First-principles data

crystal	space group	system	theory	remark	result	expt.
MnAs2F12	-	neutral fluorine monovacancy (VF) (site 2 of 6) in a sheet, 45-atom cell	LDA+U	doubtful	EA 7.85 eV	-
orthorhombic Ag3Cu5Ti	Imm2, No. 44	-	EAM (force field)	-	average volume per atom 14.7 Å³ per atom	-
SrCu3O4	Pm-3n	neutral F interstitial, 32-atom cell	TM	-	DOS near EF (about ±0.4 eV) 0.423 states/eV per atom	-
orthorhombic ZnCd2O3	Imm2, No. 44	antimony-on-cadmium substitution (SbCd), 1 in 10	r2SCAN	-	unit-cell edge length a 3.409 Å; cell parameter along the b axis 10.47 Å; lattice parameter c 4.934 Å; mean dopant-site bond length (CN = 4) 2.103 Å; ΔV_atom/V_atom 0.307 %	-
orthorhombic ZnPt5Mn2	Pbam, No. 55	(100) surface plane, 10.9 Å film	PBEsol	-	work function 4.70 eV	-
Pd15AgSn4	P4/mmm	-	r2SCAN	-	DOS near EF (about ±0.4 eV) 0.599 states/eV per atom	-
hexagonal Cr2W2CN3	P-6m2, No. 187	silicon-on-carbon substitution (SiC), 1 in 4	r2SCAN+SOC	doubtful: it includes the strain energy of another functional's geometry	energy of substitution 1.46 eV	-
monoclinic aluminium tantalate	P21, No. 4	-	r2SCAN	-	enthalpy of formation -3.14 eV per atom	-
trigonal germanium monosulfide	P3m1, No. 156	2D sheet, 2 layers	HSE06+BSE	-	exciton binding energy (lowest direct state) 0.541 eV; first bright exciton energy EX 1.944 eV	-
hexagonal Ni5Mn	P-62m, No. 189	(10-10) surface plane, 11.1 Å film	optB88-vdW	-	work function 4.18 eV	-
orthorhombic Ca2GeP2	Cmc21, No. 36	-	PBEsol	-	enthalpy of formation -0.84 eV per atom	-
half-Heusler PtTiGe	-	scandium-on-germanium substitution (ScGe), 1 in 8	PBEsol+DMFT	-	largest long-lived d-shell local moment in the paramagnetic state 0.318 μB; maximum short-time (τ = 0) d-shell moment 1.621 μB	-
orthorhombic NbSrNO2	Ima2, No. 46	germanium-on-nitrogen substitution (GeN), 1 in 6	PBE0	-	calculated largest spacing between adjacent energy levels near the Fermi level 0.664 eV; calculated occupied-unoccupied gap 0.000 eV	undoped NbSrNO2 (perovskite): optical gap = 1.8 eV (powder, approximate value)
tetragonal RaFAt	P4/nmm, No. 129	-	PET-MAD-S 1.6 (machine-learned potential)	-	incompressibility 23 GPa	-
hexagonal InPd2Sb	P-6m2, No. 187	bismuth-on-antimony substitution (BiSb), 1 in 8	rMS-RPBEl	-	DOS near EF (about ±0.4 eV) 0.458 states/eV per atom	-
tetragonal AlCuCa	I4/mmm, No. 139	neutral aluminum self-interstitial (Al_i), 30-atom cell	PBEsol	-	DOS near EF (about ±0.4 eV) 0.406 states/eV per atom	-
orthorhombic Sn2CuPd5	Pbam, No. 55	neutral tin-on-palladium antisite defect (SnPd) (site 2 of 3), 32-atom cell, from the pure elements	r2SCAN	-	E_form 1.44 eV	-
rhombohedral BiLaCa2O6	R-3, No. 148	(11-20) surface plane, 6.0 Å film	HSE06	-	E_surf 0.95 J/m2	-
orthorhombic SnPd2	Pnma, No. 62	tungsten-on-tin substitution (WSn), 1 in 8	rev-vdW-DF2	doubtful: it includes the strain energy of another functional's geometry	energy of substitution 2.12 eV	-
orthorhombic Al4Zn3La2Mg	C222, No. 21	-	mTASK	-	DOS near EF (about ±0.4 eV) 0.271 states/eV per atom	-
TaSe2	Cm	-	r2SCAN+D3(BJ)	-	DOS near EF (about ±0.4 eV) 0.628 states/eV per atom	-
tetragonal Au3BaGe	P4/nmm, No. 129	indium-on-gold substitution (InAu) (site 1 of 3), 8.33% In	vdW-DF3-opt2	-	DOS near EF (about ±0.4 eV) 0.402 states/eV per atom	-
FeAsO4	P-1	neutral Li interstitial, 36-atom cell, from the pure elements	r2SCAN+rVV10	doubtful: it includes the strain energy of another functional's geometry	E_form -2.80 eV	-
monoclinic Sn2Ge3Si7	Pm, No. 6	phosphorus-on-germanium substitution (PGe) (site 2 of 3), 1 in 6	PBEsol	doubtful	energy of substitution 0.39 eV	-
hexagonal Sn3TiSr	P63/mmc, No. 194	(11-20) surface plane, 6.9 Å film	r2SCAN	-	mean nearest-neighbour (NN) spacing 2.922 Å; separation of the film's two opposite outermost atomic planes 6.621 Å; shortest interatomic distance 2.743 Å	-
tetragonal BiUTe	P4/nmm, No. 129	-	vdW-DF2	-	magnetization M 0.91 μB per atom	saturation moment per atom = 0.7333 μB (single crystal, along c, 2 K, VSM magnetisation against field)
rhombohedral Zn3AuMg2	R-3m, No. 166	lead-on-magnesium substitution (PbMg), 12.5% Pb	HSE06	doubtful	DOS near EF (about ±0.4 eV) 0.258 states/eV per atom	-
hexagonal Zn4RhIrSi2	P-6m2, No. 187	(11-20) surface plane, 6.0 Å film	HISS	-	calculated Eg 0.00 eV	-
trigonal AlSiS3	P-31m, No. 162	-	HSE06+D3	-	density ρ 2.534 g/cm³; mean nearest-neighbour (NN) spacing 2.194 Å; unit-cell edge length a 5.903 Å; lattice parameter c 6.568 Å; mean interatomic distance between aluminum and its 6 nearest neighbouring atoms 2.453 Å	-
ZnTa8	-	thin (110)-oriented layer, about 14 Å thick, with Ti for the outermost Ta	PBEsol	-	calculated Eg 0.00 eV	-
orthorhombic Zn2MnN3	Cmc21, No. 36	(100) surface plane, 4.7 Å film	PBEsol	not the ground state	E_surf 1.20 J/m2	-
BaIrP	Cmce	(001) surface, 11.5 Å film	HSE06	-	work function 3.89 eV	-